{"compound": "CaY₂O₂", "space_group": "I4/mmm", "system": "(100) slab, 7.8 Å thick", "method": "HSE", "work function φ [eV]": 2.74}
{"compound": "HoFe₂B₂", "space_group": "I4/mmm", "method": "mBEEF", "calculated E_g [eV]": 0.00}
{"compound": "Pt₆Ge₃Si", "space_group": "Amm2", "system": "(010) slab, 7.0 Å thick", "method": "BEEF-vdW", "remark": "doubtful: it includes the strain energy of another functional's geometry", "γ_surf [J m-2]": 1.08}
{"compound": "In₃Ga₅C₆", "space_group": "Pm", "method": "GGA-PBEsol", "average volume per atom [Å³/atom]": 14.3}
{"compound": "MoIr4Cu3Al4", "space_group": "C2", "system": "neutral Ir vacancy (next to 5 Al, 4 Cu, 2 Ir and 1 Mo), 36-atom cell", "method": "HSE", "near-Fermi-level density of states (DOS, window half-width ≈ 0.4 eV) [states/eV per atom]": 0.363}
{"compound": "In₃Ga₂P₂Sb₃", "space_group": "Cm", "system": "neutral Sb-on-In antisite defect (next to 4 Sb), 30-atom supercell, referenced to the pure elements", "method": "vdW-DF3-opt1", "ΔE_f [eV]": 1.21}
{"compound": "InGaTe3", "space_group": "C2", "system": "(100) surface, 19.1 Å film", "method": "HISS+SOC", "remark": "doubtful: the cell's symmetry or starting geometry may have kept it from a lower structure", "calculated E_g [eV]": 1.15}
{"compound": "Ta₃B₂", "system": "thin film exposing the (101) face, approximately 9 Å thick, with Hf on the outermost Ta sites", "method": "GGA-PBEsol", "work function φ [eV]": 3.69}
{"compound": "NbNiSn", "space_group": "F4̄3m", "system": "(110) slab, 12.6 Å thick", "method": "GGA-PBEsol", "work function φ [eV]": 4.61}
{"compound": "CsRbSb₂S₄", "space_group": "C2", "system": "(100) slab, 15.8 Å thick", "method": "HSEsol", "ionization potential (IP) [eV]": 4.82}
{"compound": "EuRh₂Ge₂", "space_group": "I4/mmm", "system": "(100) slab, 8.2 Å thick", "method": "HSEsol", "near-Fermi-level density of states (DOS, window half-width ≈ 0.2 eV) [states/eV per atom]": 0.324, "near-E_F spin polarization [%]": 11.89, "highest spin moment of any atom [μB]": 6.991}
{"compound": "LiZrRhPb", "space_group": "F4̄3m", "system": "neutral Pb vacancy, 32-atom simulation cell", "method": "r2SCAN+rVV10", "calculated maximum gap around the Fermi energy [eV]": 0.768, "calculated electronic gap between occupied and empty levels [eV]": 0.000}
{"compound": "Y5CS5", "space_group": "C2/m", "system": "(100) surface, 11.5 Å film", "method": "HSE12", "work function φ [eV]": 3.05}
{"compound": "Cd₂HgSe₂Te", "space_group": "Imm2", "system": "(100) slab, 11.0 Å thick", "method": "optB86b-vdW", "electron affinity χ [eV]": 4.66}
{"compound": "Cu₇P", "space_group": "Fm3̄m", "system": "neutral P-on-Cu antisite defect (next to 10 Cu and 2 P), 32-atom simulation cell", "method": "HSE", "near-Fermi-level density of states (DOS, window half-width ≈ 0.4 eV) [states/eV per atom]": 0.238}
{"compound": "ScIr₆Si₄", "space_group": "P6̄m2", "system": "neutral Ir vacancy (11-fold site), 33-atom supercell, referenced to the pure elements", "method": "r²SCAN", "ΔE_f [eV]": 1.75}
{"compound": "MgCd₄O₅", "space_group": "I4̄", "system": "(100) slab, 3.9 Å thick", "method": "mTASK", "electron affinity χ [eV]": 3.51}
{"compound": "Ba₃In₃Ga₂", "space_group": "P6₃/mmc", "system": "neutral Ba vacancy (18-fold site), 32-atom simulation cell", "method": "r2SCAN+SOC", "near-Fermi-level density of states (DOS, window half-width ≈ 0.4 eV) [states/eV per atom]": 0.525}
{"compound": "Zr₄Co₇Ge₆", "space_group": "Im3̄m", "system": "Pb on the Ge site, on 1 of 12 sublattice sites", "method": "optB86b-vdW", "remark": "doubtful: it includes the strain energy of another functional's geometry", "substitution energy E_sub [eV]": 2.16}
{"compound": "In₂Al₃P₃Sb₂", "space_group": "R3m", "system": "(112̄0) slab, 4.2 Å thick", "method": "HSE", "ionization potential (IP) [eV]": 5.82}
{"compound": "La3IrPt2", "space_group": "C2/m", "system": "(100) surface, 20.6 Å film", "method": "r²SCAN", "work function φ [eV]": 3.14}
{"compound": "CdZn5Te6", "space_group": "R3", "system": "neutral Te vacancy (site 1 of 4), 24-atom cell, from the pure elements", "method": "HSE", "ΔE_f [eV]": 2.94}
{"compound": "TiRhAs", "space_group": "P-62m", "method": "r²SCAN", "average volume per atom [Å³/atom]": 15.0, "measured": "TiRhAs (Pnma): volume = 14.88 Å³/atom (diffraction)"}
{"compound": "InGa₃AsSb₃", "space_group": "R3m", "method": "r2SCAN+D4", "near-Fermi-level density of states (DOS, window half-width ≈ 0.4 eV) [states/eV per atom]": 0.048}